Hf2TiSiC4 in #156, (11-20)-oriented surface, 8.5 Å film
functional: HSE06
calculated Eg (direct): 1.539 eV

Na2InGaSe4 in #82
functional: HSE06
calculated Eg (direct): 2.592 eV

Sr2Bi2O2Se3 in C2/m, (010) surface, 8.1 Å film
functional: GGA-PBEsol
calculated Eg (direct): 1.501 eV

CdHgTe2 in #62, (001)-oriented surface, 12.0 Å film
functional: HSE06
calculated Eg (direct): 1.501 eV

Cd3SeTe2 in Cc
functional: HSE06
calculated Eg (direct): 1.404 eV

CdI2 in #166
functional: SCAN+rVV10
calculated Eg (direct): 2.841 eV
experimental value: CdI2 (P63mc): smallest direct gap 3.8 eV (at an unstated temperature, by optical reflectivity, on a single crystal)

Na2TlPO4 in #121, (100)-oriented surface, 11.2 Å film
functional: HSE06
calculated Eg (direct): 3.667 eV

RhSnTe in P21/c, (110) surface, 8.8 Å film
functional: HSE06
calculated Eg (direct): 0.434 eV

FePSe in #14, (001)-oriented surface, 10.6 Å film
functional: HSE06
calculated Eg (direct): 1.114 eV

InGaAl3Sb5 in R3m
functional: HISS
calculated Eg (direct): 1.085 eV
harmonic mean of the directional hole effective masses: 0.191 m_e

Pb3Sn2Se5, (010) film, about 9 Å thick ({100} on the underlying cubic axes)
functional: HSE06
calculated Eg (direct): 0.909 eV

ZnPS3 in #148, sheet, 4 layers
functional: r2SCAN+rVV10
calculated Eg (direct): 3.015 eV

LaInOSe2 in P4/nmm, (100) surface, 8.2 Å film
functional: HSEsol
calculated Eg (direct): 2.317 eV

SrZnO2 in #62, (010)-oriented surface, 6.6 Å film
functional: HSE06
calculated Eg (direct): 3.142 eV
experimental value: SrZnO2 (Pnma): band gap 3.95 eV (nanostructure, optical absorption edge)

In3Ga3STe5 in #8, sheet, 2 layers
functional: HSE06+D3(BJ)
calculated Eg (direct): 1.660 eV

beta-TeO3, (10-10)-oriented surface, 7.2 Å film
functional: HISS
calculated Eg (direct): 3.213 eV

CaWO4 in P2/c, (010) surface, 11.5 Å film
functional: revTPSS
calculated Eg (direct): 3.861 eV

BaN6 in #11
functional: GGA-PBEsol
calculated Eg (direct): 3.822 eV

Ga2PAs, (010) film, about 14 Å thick ({11-20} on the underlying hexagonal axes)
functional: LDA
calculated Eg (direct): 0.729 eV

scheelite-type CaMoO4, (101)-oriented surface, 4.7 Å film
functional: r²SCAN
calculated Eg (direct): 4.828 eV
experimental value: bulk CaMoO4 (tetragonal scheelite, I41/a): band gap 4.5 eV (single crystal, optical absorption)

RhBr3 in #12, sheet, 2 layers
functional: HISS
calculated Eg (direct): 3.499 eV

Cd2SeTe in #26
functional: HSE06
calculated Eg (direct): 1.392 eV

In2GeTe in I-42d
functional: r²SCAN
calculated Eg (direct): 0.171 eV

YMoN3 in #26, (010)-oriented surface, 11.8 Å film
functional: mTASK
calculated Eg (direct): 2.160 eV